First-principles data

tin selenide SnSe [#11], 2D sheet, 1 layer / DFT-PBEsol (remark: doubtful: the cells may differ in a second way, such as a distortion that only some of them made, so their differences needn't come from the stated change) / ionization energy: 4.32 eV; vs measured: SnSe (orthorhombic (GeS-type, Pnma)): ionisation energy 4.92 eV ((100) face, XPS secondary cut-off)
CuGeNO [Pmc21], (010) surface, 6.7 Å film / DFT-r2SCAN / ionization energy: 5.54 eV
(010) LaCO surface [#12], 4.0 Å film / DFT-r2SCAN / ionization energy: 5.16 eV
(11-20) CdZn3S2Te2 surface [#156], 6.2 Å film / DFT-HSE06 / ionization energy: 6.07 eV
zinc hafnium nitride ZnHfN2 [#156], (11-20) face, 6.5 Å film / DFT-PBEsol / ionization energy: 4.51 eV
Ca2PbSnO6 [P21/c], (010) surface, 5.8 Å film / DFT-PBEsol / ionization energy: 5.78 eV
ordered Cd0.8Zn0.2S, (010) thin film, about 10 Å thick ({110} on the underlying cubic axes), with Te for the outermost S / HSEsol / ionization energy: 5.27 eV
cesium potassium palladium hydride CsKPdH2 [#107], (110) face, 6.0 Å film / DFT-PBEsol / ionization energy: 2.87 eV
InCrO2 [R-3m], (11-20) surface, 9.0 Å film / DFT-r2SCAN / ionization energy: 3.91 eV
(100) Rb2HOCl surface [#11], 12.5 Å film / DFT-r2SCAN / ionization energy: 4.35 eV
MgGe2I6 [#12], 2D sheet, 2 layers / rVV10 / ionization energy: 6.00 eV
Ca3CrN3 [Cmcm], (001) surface, 10.0 Å film / DFT-r2SCAN / ionization energy: 3.20 eV